Within PET-MAD-S 1.6 (machine-learned potential), ZnHg₂STe₂ (I-4m2) is found to have a volume of 29.8 Å³/atom.
Within DFT (r2SCAN), Cd₂GaFe₃ (P4/mmm) (remark: without LO-TO splitting) is found to have a top optical phonon of 244 cm-1.
Within rev-vdW-DF2, SrMgBi4O8 (Cm) is found to have a mean electron mass of 0.59 m_e.
LiScBaTe₃ (P2₁/m) was studied in DFT (r2SCAN) (remark: doubtful), where its hole mass (harmonic mean over directions) equals 0.528 m_e.
Within mBJ, Sn3SiO8 (C222) is found to have a mean electron mass of 0.34 m_e.
C₂N₂Te (Cmce) (at a pressure of 4.5 GPa) was studied in rVV10, where its hole mass (harmonic mean over directions) equals 0.762 m_e.
Within DFT (r2SCAN), Al₅Pt (P-3m1) is found to have a bulk modulus of 113 GPa.
Within WC, InPd₂Hf (P4/mmm) ((001) in-plane biaxial strain of +1.6%, no out-of-plane cell relaxation) is found to have a density of states within about 0.2 eV of the Fermi level of 0.527 states/eV per atom and a mean Fermi velocity of 3.961 10⁵ m/s.
Mn₄Sc₂SiGeC₂ (Amm2) (+6.75% shear, axes [100] and [001]) was studied in DFT (r2SCAN), where its mean distance to the nearest neighbour equals 2.049 Å, its shortest distance from C to its first shell of neighbours equals 1.785 Å and its longest distance from C to its first shell of neighbours equals 1.816 Å.
Within DFT (PBEsol), MnGaGe (P4/nmm) (+2% biaxial strain in the (001) plane) is found to have a density of states within about 0.2 eV of the Fermi level of 0.712 states/eV per atom, a spin polarisation near the Fermi level of -60.34 %, a largest spin moment on one atom of 1.678 μB and a mean in-plane stress, positive in tension of 4.800 GPa. Measurements on unstrained MnGaGe (Cu2Sb type, P4/nmm) find an ordered moment of 1.66 μB (for Mn, M(I) site).
V4ZrS10 (P-3m1) (-3% biaxial strain in the (0001) plane) was studied in hybrid DFT (HSE06), where its net moment equals 0.27 μB/atom.
Within mTASK, SmSF (P4/nmm) (at a pressure of 8 GPa) is found to have a calculated band gap of 0.00 eV. As measured, SmSF (P4/nmm) at ambient pressure has a band gap of 2.53 eV (optical absorption edge).
Within optB88-vdW, LiAgIn2Se4 (Fmm2) is found to have a calculated band gap of 0.52 eV.
Within DFT (r2SCAN), Al5B2P2As5 (R3m) (+3% biaxial strain in the (0001) plane) is found to have a volume of 20.5 Å³/atom.
Within MACE-MPA-0 (machine-learned potential), In2CuTiS4 (Amm2) is found to have a lowest optical phonon at the zone centre (negative if imaginary) of 27.71 cm⁻¹.
Within rev-vdW-DF2, W2SSeTe2 (P3m1) is found to have an energy of formation of -0.35 eV/atom.